First-principles data

Rb2HfI5Cl (I4mm) / SevenNet-0 (machine-learned potential) (remark: doubtful: the cell and its end members may not have kept one structure) / ΔE_mix vs. Fm3̄m Rb₂HfCl₆ and Fm3̄m Rb₂HfI₆ -3.301 meV per atom
palladium ditelluride(111) surface (Pa3̄), 7.6 Å film / r2SCAN / average nearest-neighbor distance 2.663 Å / film thickness t from the outermost nuclear positions 6.240 Å / closest atom–atom distance 2.623 Å
PtPdGeSi(100) surface (Pmn2₁), 7.2 Å film / PBEsol / DOS near E_F (about ±0.2 eV) 0.395 states/eV per atom
Hf₄N₃(100) surface (I4/mmm), 4.5 Å film / PET-OMat-S (machine-learned potential) / E_surf 1.56 J/m²
LiRh₂As(110) surface (Fm3̄m), 6.2 Å film / SevenNet-0 (machine-learned potential) / E_surf 1.12 J/m²
ordered Ba₀.₅Sr₀.₅TiO₃ (R3m), neutral Ti monovacancy (site 1 of 2), 30-atom cell, from the pure elements / PBEsol / E_form 15.05 eV
ordered Cd₀.₂Zn₀.₈S₀.₆Te₀.₄ (R3m) / PET-MAD-S 1.6 (machine-learned potential) (remark: without LO-TO splitting) / highest-frequency Γ mode without LO–TO splitting 328 cm⁻¹
Ga3AlP2Sb2 (Cm), Te substituting for Sb (next to 2 Al and 2 Ga), 1 in 8 / r2SCAN (remark: doubtful) / substitution energy 0.10 eV
B3Al2As5 (C2), (100) surface, 4.1 Å film / PBEsol / VBM depth below vacuum 4.50 eV
PdPt₂Co₃O₆ (C2/m) / PBEsol / avg. distance from Pd to its 2 NNs 1.996 Å / avg. distance from Pt to its 2 NNs 1.983 Å
CdTiCl₆, Ti-site Nb in a sheet, 1 in 4 / PBEsol / theoretical largest E_g near the Fermi energy 1.974 eV / theoretical E_gap (HOMO-LUMO) 0.060 eV
CaBi₂(001) surface (Cmcm), 9.0 Å film / r2SCAN / E_surf 0.48 J/m²
ordered Ge₀.₁Si₀.₉ (I4̄m2), neutral Ge monovacancy, 50-atom cell / PBE / theoretical E_gap (HOMO-LUMO) 0.000 eV
Hf₂IrAgSn₂ (R3m) / LDA / theoretical largest E_g near the Fermi energy 0.785 eV / theoretical E_gap (HOMO-LUMO) 0.785 eV
NaTl-type LiGa, neutral Ga monovacancy, 32-atom cell, Li-rich / PET-OMat-S (machine-learned potential) / E_form 0.04 eV
TaMnGe₄ (C2/m) / LDA / volume per atom 14.3 A^3/atom
ordered AlP₀.₅Sb₀.₅(112̄0) surface (R3m), 4.1 Å film / PBE / average nearest-neighbor distance 2.398 Å / film thickness t from the outermost nuclear positions 3.018 Å / closest atom–atom distance 2.309 Å
GaAl4As5 (Imm2), (100) surface, 4.0 Å film / PBEsol / VBM depth below vacuum 5.58 eV
ordered Mg₀.₅Cd₀.₅SnO₃ (R3), Sn-site In (site 1 of 2), 1 in 8 / vdW-DF-cx (remark: doubtful: it includes the strain energy of another functional's geometry) / substitution energy 2.09 eV
ordered PbHf₀.₅Ti₀.₅O₃ (P4mm) / PBEsol (remark: doubtful) / cell parameter along the c axis 8.249 Å
ordered In₀.₅Ga₀.₅P(112̄0) surface (P3m1), 6.0 Å film / LDA / VBM depth below vacuum 5.66 eV
In₆P₅As (C222) / r2SCAN / lattice constant a 5.943 Å / lattice constant b 17.80 Å / cell parameter along the c axis 5.943 Å
Na₂LiGaAs₂(110) surface (Cmce), 13.9 Å film / PBE / average nearest-neighbor distance 2.694 Å / film thickness t from the outermost nuclear positions 12.21 Å / closest atom–atom distance 2.373 Å
ordered InP₀.₅As₀.₅ (R3̄m) / PBE / DOS near E_F (about ±0.2 eV) 0.529 states/eV per atom / average Fermi velocity 6.873 10⁵ m/s
aluminum diboride (P6/mmm), Al-site Pb, 1 in 18 / revPBE (remark: doubtful: it includes the strain energy of another functional's geometry) / substitution energy 5.16 eV
Ta₂ZnS₄ (P3̄m1), Zn-site Cd, 1 in 4 / PBE+D3(BJ) / substitution energy 0.70 eV
TaTiSi2 (Pmc21), (010) surface, 5.0 Å film / PBE (remark: doubtful: it includes the strain energy of another functional's geometry) / E_surf 2.49 J/m²
ordered NbWSe₂.₅Te₁.₅ (P3m1), neutral Te monovacancy (site 3 of 3), 36-atom cell / rev-vdW-DF2 / DOS near E_F (about ±0.4 eV) 0.458 states/eV per atom
rock-salt lead telluride(110) surface, 9.3 Å film / revPBE / EA 3.70 eV [experiment: PbTe (Fm-3m): electron affinity 4.6 eV (photoemission)]
xenotime-type lutetium arsenate / LDA+U / theoretical bandgap 3.77 eV
MoTeSe, sheet / PBEsol (remark: doubtful) / EA 3.94 eV
In3Ga3Se4Te2 (Cm), sheet, 1 layer / PBE+D3(BJ) (remark: doubtful) / EA 4.14 eV